Simulation summary

According to r2SCAN+rVV10, LaMgBi [No. 139] has a density of 7.04 g/cm³, an energy above competing phases of 87 meV/atom, a cohesive energy of 3.65 eV/atom and a states at Fermi level of 0.41 per eV per atom.
At the r2SCAN+rVV10 level, Bi₂ZnO₂Cl₄ [No. 115] shows a computed band gap of 3.19 eV.
According to r2SCAN+rVV10 with independent particles and HSE06's gap, where absorption reaches 1 per μm, LiTaMoO6 [P21212] (gap: HSE06, wavelength: 589, thickness: 500) has a photon energy at which absorption reaches 1 per μm of 4.91 eV.
At the r2SCAN+rVV10 level, γ-selenium dioxide shows a shear modulus of 17 GPa and a Young's modulus of 44 GPa.
At the r2SCAN+U level, Li2Ni3TiO6 [Fmmm] shows a net moment of 0.00 μB per atom.
At the GGA-PBE level, Y₅Mg₃ [No. 123] shows a bulk modulus of 40 GPa.
According to r²SCAN, antiperovskite MgCo3C [Pm-3m] has a largest atomic moment of 1.23 μB, a magnetisation of 0.00 T, a size of the spin polarisation at Fermi level of 0.0 % and a lead of parallel spins over the best other order of -52 meV per magnetic atom.
In the lab, CaWO4 (I41/a) shows a volume of 13.04 Å³/atom (298 K, diffraction). At the r²SCAN level, CaWO4 [I41/a] shows a volume of 13.0 Å³ per atom.
At the HSE level, SrCa₂F₆ [No. 164] shows a computed band gap of 9.23 eV.
According to r2SCAN+rVV10 fit to orders, GaCrSe₃ [No. 160] has a magnon bandwidth by the fit to orders of 88 meV and a Curie-Weiss temperature by the fit to orders of 345 K.
According to GGA-PBE, Ni₂Mn₅O₁₂ [No. 12] has a computed band gap of 0.29 eV.
According to r²SCAN, La₂Lu₂IrAu₃ [No. 25] (without spin polarization) has a density of 12.08 g/cm³, a cohesive energy of 5.14 eV/atom and a states at Fermi level of 0.632 per eV per atom.
According to r²SCAN, ScMgGa [No. 189] has a volume of 19.9 Å³ per atom.
As measured, AgI (wurtzite, P63mc) has a band gap of 2.8 eV (300 K). At the HSE level, 4H-AgI [P63mc] shows a computed band gap of 2.57 eV.
At the r²SCAN level, Au₂CdAl₂ [No. 115] shows a computed band gap of 0.00 eV.
According to r²SCAN, LaGdAl₂O₆ [No. 31] has a density of 6.95 g/cm³, an energy above competing phases of 14 meV/atom and a cohesive energy of 6.80 eV/atom.
At the HSE level, PbSO₃ (lead sulfite) [No. 11] shows a net moment of 0.00 μB per atom.
At the HSE level, NaYMn₂O₆ [No. 26] shows a computed least direct gap of 2.70 eV.
At the r2SCAN+rVV10 level, RbYCdO₃ [No. 63] shows a density of 4.93 g/cm³, an energy above competing phases of 174 meV/atom and a cohesive energy of 4.79 eV/atom.
At the r²SCAN level, MnRuP [No. 129] shows an energy of formation of -0.58 eV per atom.
According to r²SCAN, MgAlO(PO₄) [No. 12] has a shear modulus of 65 GPa and a Young's modulus of 159 GPa.
According to GGA-PBE, Rh3Te [P63/mmc] has a computed band gap of 0.00 eV.
Experiment gives CsF (Fm-3m) a band gap of 10.0 eV. According to r2SCAN0, CsCl-type CsF [Pm-3m] has a computed band gap of 9.20 eV.
At the r2SCAN+rVV10 level, K₂CuZnSb₂ [No. 187] shows a net moment of 0.00 μB per atom.